Computed values

| compound | symmetry | case | method | remark | result | observed |
|---|---|---|---|---|---|---|
| strontium gallium tantalate | I4/m, no. 87 | F incorporated on the O sublattice (4-fold site), 1-in-18 replacement | PBEsol | - | ΔE_sub 1.56 eV | - |
| wurtzite InN | P63mc | Mg substituting for In, 1 in 18 | r2SCAN | - | ΔE_sub -0.06 eV | - |
| InGaAsSb | P3m1, no. 156 | - | PBEsol | - | volume 28.5 Å³ per atom | - |
| C | Fd-3m | (110) surface, 13.8 Å film, hydrogen-capped | PBEsol | - | E_vac − E_CBM 0.96 eV | - |
| CuPt-ordered InGaP2(11-20) slab | R3m, no. 160 | 8.1 Å thick | PET-MAD-S 1.6 (machine-learned potential) | - | surface energy σ 0.72 J/m^2 | - |
| Nb2AlN3 | C2/m, no. 12 | S incorporated on the N sublattice (next to 3 Al and 3 Nb), 1-in-18 replacement | PBEsol | doubtful | ΔE_sub 2.61 eV | - |
| PbCl2-type barium dichloride(010) slab | - | 7.0 Å thick | rSCAN | - | E_vac − E_CBM 1.56 eV | - |
| GeSi7 | Cm, no. 8 | Al incorporated on the Si sublattice (site 4 of 7), with 1.59% aluminum | GFN1-xTB (tight binding) | - | calculated electronic gap between occupied and empty levels 0.000 eV | - |
| HfThSi2O8 | I-4m2, no. 119 | - | r2SCAN+rVV10 | - | volume 12.0 Å³ per atom | - |
| anhydrous lithium hydroxide | P4/nmm, no. 129 | Pd incorporated on the Li sublattice, (001)-oriented, in-plane biaxial strain of -1%, 1 of 8 sites doped | PBE+D3(BJ) | - | net μ_spin per cell 1 μB; maximum spin magnetic moment on a single atom 0.674 μB | - |
| W2S3Te | Pmn2_1, no. 31 | 2D slab, N = 2 layers | PBE0@PBE | - | calculated Eg^dir 1.953 eV | - |
| alpha-trisilicon tetranitride | - | Ge incorporated on the N sublattice (site 2 of 4), 1-in-16 replacement | PBE | doubtful | net μ_spin per cell 0.500 μB; maximum spin magnetic moment on a single atom 0.406 μB | - |
| ZrTa4C5 | R-3m, no. 166 | - | r2SCAN | - | D(E) averaged from about 0.4 eV below to about 0.4 eV above EF 0.281 states/eV per atom | - |
| Fe3Co2Ni | P-3m1 | Pt substituting for Ni, 1 in 6 | PBE | - | lattice parameter along the a axis 4.038 Å; unit cell dimension c 4.960 Å; average bond length at the dopant site (8 nearest neighbors) 2.562 Å; lattice volume change on a per-atom basis 1.441 % | - |
| Sb2Se3 | Pnma | sheet, 2 layers | rSCAN | doubtful | me* 0.20 m_e | - |
| InTaS2Se2(001) slab | P2_1/c, no. 14 | 12.7 Å thick | PBE | - | E_vac − E_CBM 5.53 eV | - |
| SiC3 | P-4m2, no. 115 | - | PBEsol | doubtful: the cell and its end members may not have kept one structure | mixing energy relative to C and Si in the Fd-3m structure 424.0 meV/atom | - |
| zinc(II) oxide | P4_2/mnm, no. 136 | (001) biaxial strain, ε∥ = +3% | PBEsol | - | calculated max. energy gap near EF 0.562 eV; calculated electronic gap between occupied and empty levels 0.562 eV | unstrained ZnO (phase not stated): band gap = 3.2 eV (near room temperature) |
| InAlAs2 | P-3m1, no. 164 | Zn incorporated on the Al sublattice, 1-in-9 replacement | r2SCAN | - | lattice parameter along the a axis 3.864 Å; unit cell dimension c 6.404 Å; average bond length at the dopant site (6 nearest neighbors) 2.687 Å; lattice volume change on a per-atom basis 0.039 % | - |
| MgZnO2 | Cm, no. 8 | Cu incorporated on the Zn sublattice (site 2 of 3), 1-in-9 replacement | PBEsol | - | lattice parameter along the a axis 10.72 Å; unit-cell parameter b 3.241 Å; unit cell dimension c 9.037 Å; average bond length at the dopant site (4 nearest neighbors) 1.988 Å; lattice volume change on a per-atom basis -0.157 % | - |
| In4B2P3As3 | Cm, no. 8 | - | PBEsol | - | volume 21.1 Å³ per atom | - |
| HfZr3O8 | Amm2, no. 38 | neutral Zr monovacancy (site 2 of 2), 24-atom supercell | PBEsol | - | net μ_spin per cell 3.999 μB; maximum spin magnetic moment on a single atom 0.571 μB | - |
| CsCl-type CoFe(110) slab | - | 10.0 Å thick | SevenNet-0 (machine-learned potential) | - | surface energy σ 2.05 J/m^2 | - |
| Fe2SbAsS2 | P2_1, no. 4 | - | PBEsol | - | energy of mixing ΔE_mix (reference states: FeSbS and FeAsS, both in space group P21/c) 26.95 meV/atom | - |
| ZnSiO3 | Imm2 | Al substituting for Zn, 16.7% Al | PBE | - | lattice parameter along the a axis 2.777 Å; unit-cell parameter b 11.25 Å; unit cell dimension c 6.010 Å; average bond length at the dopant site (4 nearest neighbors) 1.789 Å; lattice volume change on a per-atom basis 3.143 % | - |
| SiGe | R-3m, no. 166 | neutral Ge monovacancy, 52-atom supercell | HSE06 | - | net μ_spin per cell 0.003 μB; maximum spin magnetic moment on a single atom 0.001 μB | - |
| Al3NP2(11-20) slab | P3m1, no. 156 | 5.4 Å thick | PBE+D3(BJ) | - | calculated Eg^dir 0.768 eV | - |
| NbSiAs(100) slab | P4/nmm, no. 129 | 3.5 Å thick | PBEsol | - | mean distance to the closest neighbouring atom 2.505 Å; extent of the slab's atomic coordinates along the surface normal 1.695 Å; shortest interatomic distance 2.428 Å | - |
| RhNiAs(100) slab | P4/nmm, no. 129 | 8.9 Å thick | PBE | doubtful: it includes the strain energy of another functional's geometry | surface energy σ 1.43 J/m^2 | - |
| ferroelectric LN | - | - | SevenNet-l3i5 (machine-learned potential) | - | volume 11.1 Å³ per atom | volume = 10.55 Å³/atom (diffraction) |
| WMoO4 | P-6m2 | - | PBE+D3(BJ) | - | lattice parameter along the a axis 2.818 Å; unit cell dimension c 10.02 Å | - |
| Li5TaO5 | C2/m, no. 12 | neutral Li monovacancy (site 1 of 3), 33-atom cell, chemical potentials of the pure elements | WC | doubtful: it includes the strain energy of another functional's geometry | E_form 4.85 eV | - |